Computed values

When Ag (P63/mmc) is measured, a = 2.886, c = 10 Å (diffraction). When Ag (Fm-3m) is measured, the density is 10.5 g/cm³ (pure). Calculations on 4H-Ag (P63/mmc) with r2SCAN meta-GGA yield a lattice constant a of 2.906 Å, a c lattice constant of 9.482 Å, a ρ of 10.33 g/cm³, a nearest-neighbor distance averaged over all atoms of 2.904 Å and a mean Ag–neighbor distance (12 nearest neighbors) of 2.905 Å.

With LDA (VWN), we obtain for FeMnPdNi (#47) a DOS within ~0.4 eV of EF of 1.306 states/eV per atom, a spin polarisation of the electronic states near the Fermi level of -5.03 % and a maximum site-projected spin moment of 2.994 μ_B.

Calculations on Mg3Sn3S4Se2 (#10) (1/1 SL) with MACE-MPA-0 (machine-learned potential) yield a V/N of 23 Å3/atom.

In experiments on TiO2 (P42/mnm), the shear modulus is 111.6 GPa (Hill average of measured elastic constants), the Young's modulus is 283 GPa (rutile, ceramic), the C11 is 271.43 GPa (rutile, single crystal, 298 K), the C12 is 177 GPa (rutile, 298 K), the C13 is 149.57 GPa (rutile, single crystal, 298 K) and the C33 is 469.9 GPa (rutile, single crystal). With DFT (PBE), we obtain for rutile (TiO2) a Voigt–Reuss–Hill shear modulus of 108.5 GPa, a Young's modulus E in the Hill approximation of 277.7 GPa, an elastic modulus C11 of 259.5 GPa, an elastic modulus C12 of 172.4 GPa, an elastic modulus C13 of 149.7 GPa and an elastic modulus C33 of 472.9 GPa.

Calculations on a sheet of GaSe with vdW-DF-cx yield a formation energy per atom of -0.5 eV atom⁻¹.

Calculations on CdHgAs4 (#22) (1/1 SL) with r2SCAN meta-GGA yield a formation energy per atom of -0.1 eV atom⁻¹.

With DFT (PBE), we obtain for TiNbRu4Al2 (#123) (1/1 SL) (remark: doubtful: the average over energy may be far from the value at the Fermi level itself, and can even change the other way) a DOS within ~0.4 eV of EF of 0.383 states/eV per atom.

Calculations on BaSrTi2O6 (#51) (2/2 SL) with DFT (PBEsol) yield a ρ of 5.652 g/cm³, a nearest-neighbor distance averaged over all atoms of 2.122 Å, a lattice constant a of 5.579 Å, a b of 3.941 Å, a c lattice constant of 11.14 Å and a mean Ba–neighbor distance (12 nearest neighbors) of 2.808 Å.

Calculations on a sheet of MoSeTe (two stacked monolayers, same orientation, tellurium over hollow sites) with rev-vdW-DF2 yield an adhesion energy between the two layers of 0.348 J/m².

Calculations on Sc2V2AlGaAs2 (#4) (2/2 SL) with DFT (PBEsol) yield a mean Al–neighbor distance (10 nearest neighbors) of 2.717 Å and a mean Ga–neighbor distance (10 nearest neighbors) of 2.722 Å.

With PBE+D3(BJ), we obtain for a sheet of ScSbSe2Te (parallel bilayer, Te over a deeper Se site of the adjacent layer) a lattice constant a of 3.982 Å, a nearest-neighbor distance averaged over all atoms of 2.799 Å, a thickness excluding van der Waals radii of 16.38 Å and a center-to-center interlayer distance of 9.614 Å.

With PBE+D3(BJ), we obtain for a sheet of PtSe2 (parallel bilayer, Se-on-Se stacking) a lattice constant a of 3.707 Å, a nearest-neighbor distance averaged over all atoms of 2.516 Å, a thickness excluding van der Waals radii of 8.822 Å and a center-to-center interlayer distance of 6.175 Å.

Calculations on a sheet of TaSe2 (two layers, parallel, Se over a hollow) with PBE+D3(BJ) yield a lattice constant a of 3.431 Å, a nearest-neighbor distance averaged over all atoms of 2.598 Å, a thickness excluding van der Waals radii of 9.663 Å and a center-to-center interlayer distance of 6.294 Å.

Calculations on CoNiCu2Al4 (#123) (1/1 SL) with PW91 (remark: doubtful: it includes the strain energy of another functional's geometry) yield a formation energy per atom of -0.4 eV atom⁻¹.

Calculations on a sheet of InGaSe2 (180°-twisted bilayer with Se in the hollow position) with PBE+D3 (remark: doubtful) yield an ionisation energy of 5.3 eV.

With DFT (PBE), we obtain for Cd2SSe (#115) a formation energy per atom of -0.6 eV atom⁻¹.

With r2SCAN meta-GGA, we obtain for antiperovskite Cu3PdN a DOS within ~0.4 eV of EF of 0.125 states/eV per atom.

In experiments on SiSe2 (Ibam), the volume is 28.28 Å³/atom (diffraction). With PBEsol+D3(BJ), we obtain for orthorhombic SiSe2 (remark: doubtful: it relaxed to a cell whose proportions differ from the given one's by over 8%) a V/N of 25 Å3/atom.

In the lab, BaFBr (P4/nmm) shows a density of 4.96 g/cm³ (tetragonal) and a = 4.503, c = 7.435 Å (PbFCl type). Calculations on matlockite-type BaFBr with DFT (PBEsol) yield a ρ of 5.355 g/cm³, a nearest-neighbor distance averaged over all atoms of 2.882 Å, a lattice constant a of 4.455 Å, a c lattice constant of 7.381 Å and a mean Br–neighbor distance (9 nearest neighbors) of 3.390 Å.

Calculations on a sheet of GeC with DFT (PBE) yield a conduction band minimum below the vacuum level of 2.7 eV.

Calculations on BaLaAl4 (P6/mmm) with PW91 yield a DOS within ~0.4 eV of EF of 0.671 states/eV per atom.

With DFT-LDA, we obtain for Ti4Si2PbGe (#47) (2/2 SL) (remark: doubtful: the cells may differ in a second way, such as a distortion that only some of them made, so their differences needn't come from the stated change) a formation energy per atom of -0.4 eV atom⁻¹.

With DFT (PBEsol), we obtain for Mn2NiCuBi2 (P-4m2) a V/N of 19 Å3/atom.

Calculations on NiPtFe2 (P4/mmm) (4 + 4 superlattice) with SevenNet-0 (machine-learned potential) yield a formation energy per atom of -0.1 eV atom⁻¹.

Calculations on Ti2MoWC2 (#156) (2/2 SL) with MACE-MPA-0 (machine-learned potential) yield a formation energy per atom of -0.5 eV atom⁻¹.

Calculations on a sheet of CdCl2 (2L, parallel, top-layer Cl over bottom-layer Cd) with DFT-LDA yield an adhesion energy between the two layers of 0.113 J/m².

Calculations on Al2SbAs (#115) (1/1 SL) with DFT (PBE) yield a V/N of 27 Å3/atom.

With DFT (PBE), we obtain for Li4TeSeO6 (P1) (1 + 1 superlattice) (remark: doubtful: it includes the strain energy of another functional's geometry) a formation energy per atom of -1.5 eV atom⁻¹.

With vdW-DF-cx, we obtain for TiNbC (#156) (remark: doubtful: it includes the strain energy of another functional's geometry) a formation energy per atom of -0.6 eV atom⁻¹.

With r2SCAN meta-GGA, we obtain for HfZrCr2C2N2 (P3m1) (1 + 1 superlattice) (remark: not the ground state) a DOS within ~0.4 eV of EF of 0.483 states/eV per atom, a spin polarisation of the electronic states near the Fermi level of 47.42 % and a maximum site-projected spin moment of 2.054 μ_B.

With PET-OMat-S (machine-learned potential), we obtain for TaNbAsP (#31) (2/2 SL) a bulk modulus of 181 GPa.

With DFT (PBEsol), we obtain for Nb6GaSb (#115) (2/2 SL) (remark: doubtful) a DOS within ~0.4 eV of EF of 1.004 states/eV per atom.